Simulation summary

HSE06 gives Al₂GaInO₆ in C2/c a computed band gap of 3.56 eV.

HSE06+D3 gives a free-standing 2D crystal of Sb₂SeTe₂ in P1̄ (N = 2 layers) an electron affinity of 4.37 eV.

SG4 predicts that the (112̄0) surface plane of HfNbCSn in P3̄m1 (film 4.9 angstroms in thickness) has a density of states within about 0.2 eV of the Fermi level of 0.710 states/eV per atom.

HSE06 gives Ga substituting for V in CaV2O6 in C2/m (1 in 6) (remark: doubtful) a computed widest gap near the Fermi level of 2.504 eV.

HISS gives the (100) surface plane of Bi₂MnMgS₄Br₂ in C2/m (film 12.5 angstroms in thickness) (remark: not the ground state) a largest spin moment on one atom of 4.572 μB.

r2SCAN gives a thin (001)-oriented layer of SnZr₃ (about 10 Å thick, with aluminum in place of the outermost tin) a density of states within about 0.2 eV of the Fermi level of 1.188 states/eV per atom.

HSE12 predicts that the (10-10) surface of RuCoCu in P-3m1 (6.7 Å film) (remark: doubtful: it includes the strain energy of another functional's geometry) has a surface energy of 2.16 J/m2.

SG4 predicts that a copper atom occupying a niobium lattice site in Cr3Si-type Nb₃Si (1 out of 24) has a density of states within about 0.4 eV of the Fermi level of 0.888 states/eV per atom.

PBEsol+DMFT gives a neutral vanadium antisite on the molybdenum site (site 2 of 3) in VMo₃S₅Se₃ in P3m1 (cell size N_atoms = 36) a largest lasting moment of a d shell in the paramagnet of 0.513 μB and a largest instantaneous moment of a d shell of 1.841 μB.

rVV10 gives a sheet of WV3Se8 in Cm (2 layers) a work function of 5.58 eV.

r²SCAN+D4 gives the (010) surface plane of Bi₄Ga₄CdS in R3m (film 4.4 angstroms in thickness) a surface energy of 0.39 J/m2.

HSE06 predicts that the (010) surface plane of Ga₂Si₂O₇ in P2₁/c (film 9.4 angstroms in thickness) has a surface energy of 1.12 J/m2.

HSEsol predicts that the (110) surface plane of Y₂Mg₃ in P4/mmm (film 10.5 angstroms in thickness) has a density of states within about 0.2 eV of the Fermi level of 0.814 states/eV per atom.

PBEsol gives a thin (100)-oriented layer of AgBS₂ (~13 Å thick, indexed on the ordered crystal's axes) a lattice constant a of 4.598 Å, a lattice constant b of 7.132 Å, a mean distance to the nearest neighbour of 1.972 Å and a height between the outermost atoms of 11.52 Å.

PBEsol predicts that a neutral Zr interstitial in Zr3PdNiCuAl3 in P-6 (27-atom cell) has a density of states within about 0.4 eV of the Fermi level of 0.609 states/eV per atom.

mBEEF gives B19 PdTi a computed band gap of 0.00 eV.

WC predicts that a tantalum atom occupying a vanadium lattice site in PdVNb₆ in I4/mmm (1 out of 4) has a density of states within about 0.4 eV of the Fermi level of 1.022 states/eV per atom.

r2SCAN gives a neutral Ba vacancy (next to 7 Ba and 1 Sr) in Ba8Sr2Ca in P-1 (33-atom cell) a mean outward shift of the defect site's first shell of neighbours of -0.187 Å and a largest shift of a host atom of 0.270 Å.

HSE06 gives a manganese atom occupying a cadmium lattice site (site 5 of 5) in Cd₈Se₃Te₅ in Cm (1 out of 16) a computed widest gap near the Fermi level of 1.341 eV, a computed gap between filled and empty levels of 1.341 eV, a net spin moment of the cell of 5 μB and a largest spin moment on one atom of 4.560 μB.

r2SCAN predicts that In₃AuNi₂Y₃ in P6̄2m has a volume of 21.1 Å³/atom.

LDA predicts that stibnite Sb₂S₃ in Pnma has a computed band gap of 1.16 eV. Experimentally, it has a band gap of 1.7 eV (orthorhombic stibnite, single crystal, optical absorption).

r2SCAN gives Bi substituting for Te (site 5 of 5) in MgHg4Te5 in Cm (1 in 15) a substitution energy of 1.54 eV.

PBEsol predicts that Ga₃Pt₂Rh₁₀La₆As₉ in C2 (intermediate defect pair) (remark: doubtful: the cells may differ in a second way, such as a distortion that only some of them made, so their differences needn't come from the stated change) has an interaction energy of the pair (negative for attraction) of -0.094 eV.

r2SCAN predicts that Al₂Mo₂TaW₃ in Pmm2 has a formation energy of -0.18 eV/atom.